anatase titanium dioxide, +1% uniaxial strain along [110]; GFN1-xTB (tight binding); energy relative to the unstrained cell: 0.585 meV/atom; uniaxial stress, positive in tension: 1.844 GPa
vacancy-ordered double perovskite cesium hafnium iodide; PBEsol (remark: without LO-TO splitting); highest zone-center phonon frequency: 151 cm⁻¹
BaSrHf2O6 (space group No. 65), +1.5% uniaxial strain along [100]; PBEsol; energy relative to the unstrained cell: 2.497 meV/atom; uniaxial stress, positive in tension: 3.957 GPa
Mg2STe (space group No. 156); PBEsol; volume: 27.5 Å³ per atom
VW2GeSi5 (space group No. 107); PBE; computed band gap: 0.00 eV
WMoSe4, atomically thin sheet, +1.5% uniaxial strain in its plane, at right angles to a shortest lattice vector; MACE-MPA-0 (machine-learned potential) (remark: without LO-TO splitting); highest zone-center phonon frequency: 314 cm⁻¹
SnSi2 (space group P6/mmm); LAK; density of states within about 0.2 eV of the Fermi level: 0.524 states/eV per atom; mean Fermi velocity: 11.54 10⁵ m/s
2H-WSSe (space group P63mc), at 1 GPa; r2SCAN+D3(BJ); computed smallest direct gap: 1.788 eV [experiment: WSSe (alloy, P63/mmc): optical gap = 1.77 eV (1 layer, micro-photoluminescence peak)]
InGaNSb (space group No. 160), +2% biaxial strain in the (0001) plane; PBEsol; volume: 21.9 Å³ per atom
B3P2N (space group No. 36); GLLB-SC (remark: doubtful); mean electron effective mass: 0.42 electron masses
Mn2Hg2S3Se (space group No. 160); PBE (remark: not the ground state); net magnetic moment: 1.25 μB per atom
La2AgInSb4 (space group No. 115); PBE; density of states within about 0.2 eV of the Fermi level: 0.431 states/eV per atom